DFT results

Cu<sub>3</sub>Al (I4/mmm)
functional: PET-OMAD-S (machine-learned potential)
Voigt–Reuss–Hill shear modulus: 51.10 GPa
E<sub>VRH</sub>: 136.3 GPa
energy per atom referenced to the Fm-3m structure: -19.22 meV/atom
ν<sub>H</sub>: 0.333
measured: Cu3Al (bcc, Im-3m): Young's modulus = 81.4 GPa (polycrystal, 873 K)

wurtz-kesterite CZSiS, under biaxial strain of +1.2% in the (100) plane
functional: DFT-r2SCAN
unit-cell parameter a: 6.112 Å
b lattice parameter: 6.445 Å
c-axis length: 9.688 Å
volumetric mass density: 3.985 g/cm³
average nearest-neighbour interatomic distance: 2.208 Å
distance from copper to the closest atom in its first coordination shell: 2.286 Å
measured: Cu2ZnSiS4 (Pc): a = 6.134 Å (synchrotron powder X-ray diffraction, on the paper's own axes); unstrained Cu2ZnSiS4 (α, orthorhombic): density = 3.94 g/cm³ (experimental density)

VFe<sub>4</sub>AlSn<sub>2</sub> (R-3m)
functional: PET-OMat-S (machine-learned potential)
minimum optical phonon frequency ω<sub>min</sub> at the Γ point (imaginary modes negative): 113.4 cm⁻¹

RbNaS (P4/nmm), uniaxial strain ε = +1% along [001]
functional: GW (G0W0@PBE)
calculated band gap E<sub>g</sub>: 4.06 eV

Ti6PdSn2 (P-62m)
functional: DFT-PBEsol
remark: without LO-TO splitting
maximum zone-center phonon frequency (no LO-TO splitting): 271 cm⁻¹

TaPt (P4/mmm)
functional: WC
remark: doubtful: it includes the strain energy of another functional's geometry
formation energy from the elements: -0.67 eV atom⁻¹

hexagonal diamond elemental silicon, under biaxial strain of +2% in the (11-20) plane
functional: GW (G0W0@r2SCAN)
calculated band gap E<sub>g</sub>: 0.92 eV
measured: unstrained Si (4-layer polytype, P63/mmc): band gap = 1.2 eV (optical transmission)

PoCl (C2/m)
functional: DFT (LDA)
remark: doubtful: it relaxed to a cell whose proportions differ from the given one's by over 8%
bulk modulus K: 25 GPa

15R-SiC (R3m), at 15 GPa
functional: r2SCAN+D3(BJ)-ATM
average high-frequency dielectric constant: 6.479
directionally averaged long-wavelength refractive index: 2.545
birefringence n<sub>∥</sub> − n<sub>⊥</sub> relative to the optic axis: 0.045
measured: SiC (15-layer polytype, R3m): size of the birefringence = 0.0474 (doped, at 584 nm, interference fringes in a prism); SiC (15R, R3m) at ambient pressure: electronic permittivity = 6.52 (in the basal plane, 300 K), refractive index = 2.65 (in the basal plane)

In4AlSb2P3 (Cm)
functional: DFT-HSE06
remark: doubtful: it includes the strain energy of another functional's geometry
formation energy from the elements: -0.30 eV atom⁻¹

WRuCo<sub>2</sub> (I-4m2)
functional: DFT-HSE06
remark: doubtful; without LO-TO splitting
maximum zone-center phonon frequency (no LO-TO splitting): 285 cm⁻¹

PdPtSb2 (P-3m1)
functional: DFT (LDA)
electronic density of states near the Fermi level (within about 0.2 eV): 0.497 states/eV per atom

CaIr3B (Pm-3m)
functional: optPBE-vdW
remark: without LO-TO splitting
maximum zone-center phonon frequency (no LO-TO splitting): 556 cm⁻¹

WFe3Si2 (P4/mmm), +0.75% uniaxial strain along [100]
functional: DFT-HSE06
remark: without LO-TO splitting
maximum zone-center phonon frequency (no LO-TO splitting): 475 cm⁻¹

InAl<sub>3</sub>As<sub>2</sub>Sb<sub>2</sub> (R3m), at 6 GPa
functional: DD-PBE0
calculated band gap E<sub>g</sub>: 1.29 eV

Mg2ZnCdSn2O8 (Imm2)
functional: DFT-HSE06
V/N: 12.1 Å^3/atom

Pb<sub>5</sub>SnS<sub>5</sub>Te (P3m1)
functional: DFT-HSE06
V/N: 29.1 Å^3/atom

Sn<sub>2</sub>ZnO<sub>3</sub> (P2<sub>1</sub>/m)
functional: DFT-PBEsol
V/N: 16.9 Å^3/atom

Ta<sub>3</sub>NbCr<sub>2</sub> (P4/mmm)
functional: DFT-r2SCAN
volumetric mass density: 12.96 g/cm³
average nearest-neighbour interatomic distance: 2.695 Å
unit-cell parameter a: 3.122 Å
c-axis length: 9.724 Å
average Cr-site bond length (8 nearest neighbors): 2.678 Å

VPt<sub>2</sub>Al (Fm-3m)
functional: AM05
remark: doubtful: the cell is unstable against strain in DFT
single-crystal elastic constant C11: 156.4 GPa
single-crystal elastic constant C12: 240.2 GPa
single-crystal elastic constant C44: 65.00 GPa

Nb<sub>2</sub>Ni (I4/mcm)
functional: PET-OMat-S (machine-learned potential)
V/N: 15.8 Å^3/atom

TiTaNb<sub>2</sub> (Fm-3m)
functional: PET-OMAD-S (machine-learned potential)
V/N: 17.2 Å^3/atom

Ca6Al3GaAs8 (P1)
functional: QSGW
calculated band gap E<sub>g</sub>: 1.88 eV

HfTiPd6Zn4 (I4/mmm)
functional: DFT (LDA)
remark: doubtful: it includes the strain energy of another functional's geometry
mixing energy relative to TiPd<sub>3</sub>Zn<sub>2</sub> and HfPd<sub>3</sub>Zn<sub>2</sub> in the P4/mmm structure: -5.641 meV/atom

Ir<sub>4</sub>PtAl<sub>5</sub> (P4/mmm)
functional: DFT-PBEsol
single-crystal elastic constant C33: 263.6 GPa
single-crystal elastic constant C44: 118.5 GPa
ν<sub>H</sub>: 0.317
longitudinal wave speed c<sub>L</sub> in a polycrystal: 5.206 km/s
shear sound speed (polycrystalline): 2.694 km/s
Debye temperature from elastic constants: 376.2 K

LaRuSn (P4/nmm)
functional: PBEsol+SOC
electronic density of states near the Fermi level (within about 0.2 eV): 0.988 states/eV per atom

ScCo<sub>2</sub>ZnGe<sub>2</sub> (P-3m1)
functional: DFT-PBEsol
single-crystal elastic constant C33: 174.9 GPa
single-crystal elastic constant C44: 66.08 GPa
direction-averaged Drude plasma frequency: 4.141 eV
free-carrier plasma energy in the ab plane: 4.518 eV
free-carrier plasma energy in the c direction: 3.258 eV
directionally averaged resistivity–mean free path product: 12.44 10⁻¹⁶ Ω m²

TlCdInI<sub>3</sub>Br<sub>3</sub> (P1)
functional: r2SCAN+rVV10
V/N: 36.8 Å^3/atom

HfSn<sub>2</sub>O<sub>6</sub> (P-31m), same cell size and shape as HfPt<sub>2</sub>O<sub>6</sub>
functional: DFT-PBEsol
calculated band gap E<sub>g</sub>: 3.35 eV

Ba2Ag5BiSe5S (Cm)
functional: DFT-PBEsol
remark: without LO-TO splitting
maximum zone-center phonon frequency (no LO-TO splitting): 232 cm⁻¹

Al2SeSCl2 (P-1)
functional: HSE06+D3
volumetric mass density: 2.462 g/cm³
average nearest-neighbour interatomic distance: 2.178 Å
unit-cell parameter a: 7.337 Å
b lattice parameter: 7.553 Å
c-axis length: 7.430 Å
mean interatomic distance between sulfur and its 3 nearest neighbouring atoms: 2.297 Å

Ga<sub>4</sub>P<sub>2</sub>AsSb (P-42m)
functional: DFT-PBEsol
remark: without LO-TO splitting
maximum zone-center phonon frequency (no LO-TO splitting): 331 cm⁻¹